Compound	Symmetry	Case	Theory	Remark	Result	measured
TiHfC2	P-6m2	-	MACE-MPA-0 (machine-learned potential)	doubtful: it relaxed to a cell whose proportions differ from the given one's by over 8%; without LO-TO splitting	highest optical phonon frequency at Γ 594 1/cm	-
GaAl2PAs2	P3m1	+2.25% biaxial strain in the (0001) plane, other dimensions held	PBE	doubtful	average high-frequency dielectric constant 10.86	-
GaZr2	I4/mcm	-	MACE-MPA-0 (machine-learned potential)	-	volume 20.3 Å3/atom	volume 20.39 Å³/atom (diffraction)
W3MoS8	P-6m2	+2.25% biaxial strain in the (0001) plane	GFN1-xTB (tight binding)	-	me* 0.80 m₀	-
AlGaN2	P3m1	-	HSE06@PBE	-	calculated band gap 4.41 eV	-
CdTeMoO6	-	isolated sheet	GLLB-SC	-	calculated band gap 4.95 eV	-
MoNb	Cmmm	+3% biaxial strain in the (100) plane, other dimensions held	PBEsol	-	lowest zone-center optical phonon frequency (negative if imaginary) 181.7 1/cm	-
Nb2MoCN2	P3m1	-	PET-OMAD-S (machine-learned potential)	-	enthalpy of formation -0.73 eV per atom	-
iron trichloride	Pm-3m	at 6 GPa	PBE	-	volume 24.1 Å3/atom	FeCl3 (R-3) at ambient pressure: volume 23.04 Å³/atom (diffraction)
Zn6VNb	P4/mmm	-	SevenNet-0 (machine-learned potential)	-	bulk modulus B0 117 GPa	-
wurtzite CdSe	P63mc	-	LDA	-	lowest zone-center optical phonon frequency (negative if imaginary) 33.32 1/cm	-
Sb2SeTe2	-	isolated sheet, +0.75% uniaxial strain along a shortest lattice vector	PBEsol	-	me* 0.10 m₀	-
4H-germanium	-	+2.4% biaxial strain in the (0001) plane, other dimensions held	PET-OMat-S (machine-learned potential)	-	lowest zone-center optical phonon frequency (negative if imaginary) 47.29 1/cm	-
PbSnO3	Amm2	-2.4% biaxial strain in the (001) plane	LDA	-	maximum first-shell bond length around oxygen 2.081 Å; strain perpendicular to the (001) plane 2.046 %	-
PbTi2SnSe6	P4/mmm	-	MACE-MPA-0 (machine-learned potential)	-	enthalpy of formation -0.57 eV per atom	-
SnSb2Te4	R-3m	-	rev-vdW-DF2	doubtful: the gap is so narrow that the bands may be crossed or inverted	calculated Eg (direct) 0.085 eV	-
Mo3TaAs4	Cmc21	+2.25% shear strain between [001] and [010]	SCAN	-	D(E) averaged from about 0.4 eV below to about 0.4 eV above EF 0.538 states/eV per atom	-
AlInSb2	P3m1	-	PBEsol	-	lowest zone-center optical phonon frequency (negative if imaginary) 34.92 1/cm	-
Pb3C2Ge	Cm	-	PBEsol	-	D(E) averaged from about 0.4 eV below to about 0.4 eV above EF 0.188 states/eV per atom	-
AlGaYN3	P21	-	PET-OMAD-S (machine-learned potential)	-	volume 12.7 Å3/atom	-
Rb3RuF6	I4/mmm	-	PBE+U	-	largest atomic spin magnetic moment 0.828 Bohr magnetons	-
rutile GeO2	P42/mnm	started as rutile	PBE+D3(BJ)	-	enthalpy of formation -1.70 eV per atom	formation enthalpy -580.1 kJ/mol (298.15 K)
ZnCdSeTe	R3m	-	Stillinger-Weber (force field)	without LO-TO splitting	highest optical phonon frequency at Γ 297 1/cm	-
Ti4TeSe3	P-6m2	-	SevenNet-0 (machine-learned potential)	-	volume 18.2 Å3/atom	-
NbTaC2	P4/mmm	-	PW91	-	D(E) averaged from about 0.2 eV below to about 0.2 eV above EF 0.340 states/eV per atom; mean Fermi speed 8.416 10⁵ m/s	-
Hf2ZrVO8	Cmmm	-	PBEsol	-	D(E) averaged from about 0.4 eV below to about 0.4 eV above EF 0.309 states/eV per atom; spin polarization around the Fermi energy 98.56 %; largest atomic spin magnetic moment 0.976 Bohr magnetons	-
ZnTe2O5	Pbcn	-	PBEsol	-	volume 14.5 Å3/atom	-
Sn2PbBaS4	C2/m	+0.5% biaxial strain in the (010) plane	MACE-MPA-0 (machine-learned potential)	-	volume 28.3 Å3/atom	-
cubic double perovskite OsCaBa2O6	-	at 12 GPa	PBE	-	magnetic moment 0.18 μB/atom	-
InGaSe2	P-6m2	-	PBE+D3(BJ)	-	lattice parameter a 3.900 Å; c 16.30 Å; calculated density 5.298 g/cm³; average nearest-neighbor distance ⟨dNN⟩ 2.557 Å	-
Fe3InO6	R3	-1% biaxial strain in the (0001) plane	PBEsol	-	volume 10.4 Å3/atom	-
MoWC2	Pmm2	+2.25% shear strain between [100] and [010]	PBE	-	D(E) averaged from about 0.2 eV below to about 0.2 eV above EF 0.187 states/eV per atom; mean Fermi speed 5.048 10⁵ m/s	-